SevenNet-0 (machine-learned potential) gives BaSrZrRuO6 in Pmmm an E_f of -2.5 eV/atom.
MACE-MPA-0 (machine-learned potential) predicts that cubic PbTiO₃ has a G_VRH of 89.13 GPa, a VRH-averaged elastic modulus E of 228.8 GPa, a C11 of 285.6 GPa, a C12 of 121.3 GPa and a C44 of 94.10 GPa. Experiment gives it a C11 of 234 GPa (cubic paraelectric, 783 K) and a C44 of 62 GPa (cubic paraelectric, 783 K). Experiment gives PbTiO3 (P4mm) a Young's modulus of 81 GPa (298 K).
PET-OMat-S (machine-learned potential) predicts that RuCo₄Ni₂ in Cm has a min. optical phonon freq. at Γ (imag. as negative) of 123.3 cm-1.
PBE gives Ge2Si3C3Sn2 in P3m1 a theoretical band gap of 0.0 eV.
LDA predicts that CaHfPt₂ in Amm2 has a calculated density of 13.31 g/cm^3, a mean nearest-neighbour (NN) spacing of 2.735 angstrom, a cell length a of 4.456 angstrom, a unit-cell parameter b of 3.380 angstrom, a unit-cell parameter c of 10.08 angstrom and an average distance from the Ca site to its 5 nearest neighbors of 2.822 angstrom.
r2SCAN gives RuCo₃Si₈ in R-3m (+2.4% biaxial strain in (0001), no Poisson relaxation) a mean nearest-neighbour (NN) spacing of 2.319 angstrom, a d_min(Co–first shell) of 2.258 angstrom and a maximum first-shell Co–neighbour separation r_max of 2.360 angstrom.
PBE predicts that SrPbTi₂O₆ in P4/mmm has a calculated density of 6.543 g/cm^3, a mean nearest-neighbour (NN) spacing of 2.134 angstrom, a cell length a of 3.951 angstrom, a unit-cell parameter c of 7.909 angstrom and an average distance from the Ti site to its 6 nearest neighbors of 1.976 angstrom.
GFN1-xTB (tight binding) predicts that HfTi₅N₆ in C2/m (+1.6% (010) biaxial strain) has a strain energy of 6.169 meV atom⁻¹ and an avg. in-plane stress (+ = tension) of 6.128 GPa.
rev-vdW-DF2 gives AuInClBr in Amm2 a calculated density of 7.068 g/cm^3, a mean nearest-neighbour (NN) spacing of 2.512 angstrom, a cell length a of 3.564 angstrom, a unit-cell parameter b of 5.517 angstrom, a unit-cell parameter c of 10.21 angstrom and an average distance from the Au site to its 5 nearest neighbors of 2.892 angstrom.
MS2 gives LuNi₂B₂C in I4/mmm (remark: doubtful: the average over energy may be far from the value at the Fermi level itself, and can even change the other way) a near-Fermi-level density of states (DOS, window half-width ≈ 0.2 eV) of 0.484 states/eV per atom.
PBE predicts that BAlN₂ in P-4m2 has a compression modulus of 258 GPa.
PET-OMat-S (machine-learned potential) gives Sc₂InYN₄ in P2/m an E_f of -1.3 eV/atom.
PBE predicts that Pd₂AgSn₂ in P3m1 has a near-Fermi-level density of states (DOS, window half-width ≈ 0.2 eV) of 0.349 states/eV per atom.
PBE predicts that Ga2TeSe in Fmmm (-0.5% biaxial strain in the (001) plane) has a maximum first-shell Ga–neighbour separation r_max of 3.419 angstrom and an out-of-plane strain ε⊥ for the (001) orientation of 0.286 %.
RPBE+D3 predicts that ordered AlAs₀.₅Sb₀.₅ in P-4m2 (at the lattice parameters of Ga₂AsSb) (remark: without LO-TO splitting) has a highest Γ-point phonon frequency of 356 cm-1.
PBEsol gives RbYS₂ in R-3m a compression modulus of 47 GPa.
EAM (force field) predicts that CoCu₃ in Pmm2 has a V/N of 12 Å^3/atom.
optB88-vdW predicts that BaAgBi in P6₃/mmc (at 0.5 GPa) has a V/N of 34 Å^3/atom. Experiment gives BaAgBi (P63/mmc) at ambient pressure a volume of 32.17 Å³/atom (293 K, diffraction).
LDA gives AgScO₂ in P3m1 a calculated density of 5.356 g/cm^3, a mean nearest-neighbour (NN) spacing of 1.982 angstrom, a cell length a of 3.431 angstrom, a unit-cell parameter c of 5.621 angstrom and an average distance from the Sc site to its 4 nearest neighbors of 1.979 angstrom.
PET-MAD-S 1.6 (machine-learned potential) gives In2Al5BN8 in P3m1 (at 4.5 GPa) a V/N of 11 Å^3/atom.
PBE+U gives EuRe₂AlC in Cmcm a cell length a of 4.196 angstrom, a unit-cell parameter b of 10.59 angstrom and a unit-cell parameter c of 7.630 angstrom.
LDA predicts that cubic perovskite CsCdF₃ (+1% (111) biaxial strain) has a strain energy of 1.073 meV atom⁻¹ and an avg. in-plane stress (+ = tension) of 0.986 GPa.
PBE predicts that cubic Na₃Bi has a min. optical phonon freq. at Γ (imag. as negative) of 72.12 cm-1.
r2SCAN gives Ti2Ta2Si3Ge in Pmm2 a theoretical band gap of 0.0 eV.